Calculated properties

PBEsol gives Ni2Cu3Al3 (P-62m, #189) an elastic constant C33 of 230.0 GPa, an elastic constant C44 of 82.45 GPa, a Poisson's ratio (Hill average) of 0.293, a longitudinal speed of sound in a polycrystal of 6.162 km/s, a transverse speed of sound in a polycrystal of 3.336 km/s and an elastic Debye temperature of 480.8 K. PBEsol gives K5NaO2S (Cm, #8) a volume of 27.6 Å³/atom. PET-OMat-S+D3(BJ) (machine-learned potential) gives CaMgSe2 (R-3m, #166) a bulk modulus of 58 GPa. PBEsol+SOC predicts that FeNbF6 (Fm-3m, #225) has a density of states within about 0.2 eV of the Fermi level of 0.603 states/eV per atom, a largest spin moment on one atom of 3.573 μB and a largest orbital moment on one atom, in size of 0.106 μB. r²SCAN-L gives aluminum sulfide (C2/m, #12) a calculated smallest direct gap of 2.018 eV. As measured, Al2S3 (α, P61) has a band gap of 4.1 eV (300 K). HSE06 predicts that LiThNSe (R-3m, #166) has a calculated band gap of 2.73 eV. mBEEF gives Tl2PbCl6 (P-3m1, #164) a calculated smallest direct gap of 1.744 eV. r2SCAN gives SrGe2Br5Cl (Cm) an energy of formation of -1.30 eV/atom. HSE06 predicts that WCuAl2 (I4/mmm, #139) has an elastic Debye temperature of 374.7 K. PBEsol gives MgRh3B (Amm2, #38) a phonon-limited resistivity at 300 K of 13.2 μΩ cm. r2SCAN predicts that cubic CaHfF6 has a lattice constant a of 8.506 Å, a density of 3.589 g/cm³ and a mean distance to the nearest neighbour of 2.033 Å. Experiment gives CaHfF6 (Fm-3m) a = 8.462 Å (ordered ReO3 type, cubic, 298 K). optB86b-vdW predicts that BaPtGaSn2 (I4mm, #107) has a volume of 25.1 Å³/atom. rVV10 gives HfTi2S2Se4 (P3m1, #156) an energy of formation of -1.27 eV/atom. PBEsol gives lithium gallate (R-3m, #166) a volume of 10.8 Å³/atom. In experiments on LiGaO2 (Pna21), the volume is 10.75 Å³/atom (diffraction). PBEsol gives Rb2BaCd2O4 (C2/m, #12) a volume of 20.7 Å³/atom. SevenNet-l3i5 (machine-learned potential) predicts that Mo2TaSi3 (Amm2) has a lowest optical phonon at the zone centre (negative if imaginary) of -96.47 cm⁻¹. MACE-MPA-0 (machine-learned potential) predicts that SrP3 (C2/m, #12) (remark: without LO-TO splitting) has a top optical phonon of 365 cm-1. N12 gives CaAuB (P-6m2, #187) a bulk modulus of 86 GPa. PET-OMAD-S (machine-learned potential) gives MgZn5S3Te3 (P3m1, #156) a lowest optical phonon at the zone centre (negative if imaginary) of 27.09 cm⁻¹, a mean lattice thermal conductivity at 300 K of 5.744 W/(m K), a lattice thermal conductivity across the c axis at 300 K of 6.470 W/(m K), a lattice thermal conductivity along the c axis at 300 K of 4.291 W/(m K) and a mean lattice thermal conductivity at 300 K with a single isotope of each element of 5.954 W/(m K). OFR2 gives TiFeNiAl (F-43m, #216) a net moment of 0.25 μB/atom. BLYP predicts that Sr2CaSnTe2Se2 (P2/m) has a calculated smallest direct gap of 1.823 eV. PBEsol predicts that YZr2Al6 (P6/mmm, #191) has a lowest optical phonon at the zone centre (negative if imaginary) of 130.0 cm⁻¹. HISS predicts that Sr2BiSbO6 (R-3, #148) has a calculated band gap of 4.05 eV. GW (G0W0@r²SCAN) gives LaAlTe2 (Pm, #6) (-1.2% uniaxial strain along [001]) a calculated band gap of 0.80 eV. r2SCAN gives ordered YCuGe0.5Sn0.5 (P3m1, #156) a density of states within about 0.2 eV of the Fermi level of 0.145 states/eV per atom, a Drude plasma energy (in the basal plane) of 2.144 eV, a resistivity times mean free path, ρλ (mean over directions) of 76.80 10⁻¹⁶ Ω m² and a resistivity times mean free path, ρλ (in the basal plane) of 60.41 10⁻¹⁶ Ω m². HSE06+D3(BJ) gives ordered MoS1.25Se0.75 (P3m1, #156) a volume of 17.4 Å³/atom. PET-MAD-S 1.6 (machine-learned potential) gives Cd2ZnSeS2 (Cmc21) a highest zone-centre vibration of the computed cell of 307.8 cm⁻¹. optB86b-vdW predicts that Ag3TiF7 (Cm, #8) has a calculated smallest direct gap of 1.761 eV. r2SCAN predicts that ordered Ge0.25Si0.75 (P-4m2, #115) (at 0.5 GPa) has a change in volume of -0.542 %. PBEsol+U gives AgMn2InTe4 (I-42m, #121) (-0.75% biaxial strain in the (001) plane) a calculated band gap of 1.15 eV. LDA gives VCoGe (F-43m, #216) a mean electron mass of 0.36 m_e. SG4 predicts that In2Ga2As3Sb (P3m1) (+1.6% uniaxial strain along [1-100]) has a lowest optical phonon at the zone centre (negative if imaginary) of 26.03 cm⁻¹.